Computed values

With PBE+D3(BJ), we obtain for a sheet of Cl4MgZn [C2/m] (4-layer) a cleaving energy of 0.21 J/m². Calculations on the (100) surface of YNi2Ge2 [I4/mmm] (8.1 Å film) with MACE-MPA-0 (machine-learned potential) yield a γ_surf of 1.36 J/m². With LAK, we obtain for the (010) surface plane of Al2GaInP4 [Cm] (film 5.9 angstroms in thickness) a valence band maximum below the vacuum level of 5.80 eV. With LDA, we obtain for Ba4O12Pb3Zr [Im-3m] a hole effective mass (harmonic mean over directions) of 0.721 m₀ and a BaZrO3–BaPbO3 mixing energy (Pm-3m endmembers as reference) of -14.32 meV per atom. Calculations on the (11-20) surface of B2NP [P3m1] (8.6 Å film) with PBEsol yield an electron affinity of 3.98 eV. Calculations on Ge2SSe [P21/m] with GLLB-SC yield an electron band mass of 0.27 m₀. Calculations on Ti3TaNbRu5 [Pm] with BLYP yield a volume of 15.8 Å3/atom. Calculations on a neutral silicon vacancy (site 3 of 3) in open-framework silicon (Si24) [Cmcm] (60-atom supercell, referenced to the pure elements) with MACE-MPA-0 (machine-learned potential) yield a formation enthalpy of 2.41 eV. Calculations on α-PbO2-type SnO2 [Pbcn] with PBE yield an a-axis length of 4.789 Å, a lattice constant b of 5.825 Å and a c lattice constant of 5.305 Å. Experimentally, it has a = 4.714, b = 5.727, c = 5.214 Å (powder, X-ray diffraction, on the paper's own axes). With PBE, we obtain for CdMg2O16W4Zn [C2] a hole effective mass (harmonic mean over directions) of 2.264 m₀. Calculations on L12 AgPt3 [Pm-3m] with PBE yield a volume of 16.0 Å3/atom. When it is measured, the volume is 14.83 Å³/atom (diffraction). With PBEsol, we obtain for a neutral strontium-on-calcium antisite (site 2 of 3) in Ca3Hg2Sn2Sr [P-4m2] (32-atom supercell, referenced to the pure elements) (remark: doubtful: it includes the strain energy of another functional's geometry) a formation enthalpy of -0.09 eV. Calculations on F substituting for O (next to 1 Sc and 2 Ta) in ScTaO4 [I-4m2] (12.5% F) with mBJ (remark: doubtful) yield a total spin moment m_s of the cell of 0.440 Bohr magnetons and a largest single-site spin moment (m_max) of 0.198 Bohr magnetons. With PBE+D3(BJ), we obtain for the (010) surface of KNO3 phase IV [Pnma] (5.3 Å film) an electron affinity of 2.46 eV. Calculations on the (010) surface plane of PtSiTi [Pnma] (film 5.7 angstroms in thickness) with PW91 yield a work function of 4.61 eV. With LDA, we obtain for the (11-20) surface plane of CuPt-ordered GaInSb2 [R3m] (film 11.4 angstroms in thickness) an electron affinity of 4.20 eV.